Calculated properties

When NiAs-type MoN in P63/mmc is calculated with DFT-PBEsol, the formation energy per atom is -0.61 eV atom⁻¹. In the lab, MoN (phase not stated) shows a formation enthalpy of -70 kJ/mol.

We ran DFT-PBE on RuSi in Fm-3m and found that its volume per atom is 14.6 Å3/atom.

When Sr2AlNbO6 in P4/mmm (-0.75% [100] uniaxial strain) is calculated with DFT-PBEsol, the strain-induced change in total energy is 0.709 meV/atom and the axial stress under uniaxial loading (tensile positive) is -2.398 GPa.

We ran DFT-PBE on K2SnCl6 in Fm-3m (+2.4% [110] uniaxial strain) and found that its calculated minimum vertical band gap is 2.310 eV.

When Ca2AsBr in P-6m2 is calculated with DFT-PBE, the formation energy per atom is -1.41 eV atom⁻¹.

When hexagonal La2O2S (+4.5% shear, axes [11-20] and [1-100]) is calculated with DFT-PBE, the avg. NN distance rNN is 2.530 Å, the d_min(S–first shell) is 3.016 Å and the d_max from S to its first coordination shell is 3.088 Å.

We ran DFT-PBEsol on CaBeTiPb2 in P4/nmm and found that its total magnetic moment per atom is 0.26 μB/atom.

When In4AlGaSe3S3 in Cm ((001) plane strained biaxially by -1%) is calculated with DFT (LDA), the calculated minimum vertical band gap is 1.384 eV.

We ran revPBE+D3 on Ga2AsP in Cm (-1% uniaxial strain along [001]) and found that its calculated E_gap is 1.04 eV. When unstrained Ga2AsP (alloy, F-43m) is measured, the band gap is 2.0 eV (300 K).

When Ta3WC2N2 in Cm ((100) plane strained biaxially by -1.2%) is calculated with DFT-PBE, the lattice parameter a is 12.62 Å, the lattice parameter b is 2.935 Å, the unit-cell parameter c is 5.087 Å, the density is 14.98 g/cm³, the avg. NN distance rNN is 2.207 Å and the d_min(C–first shell) is 2.190 Å.

When ReWS2Se2 in P3m1 is calculated with PBE+D3(BJ), the volume per atom is 18.3 Å3/atom.

We ran DFT-PBEsol on In2AlGaO6 in R3 (+1.5% shear strain between [1-100] and [0001]) and found that its calculated minimum vertical band gap is 2.143 eV.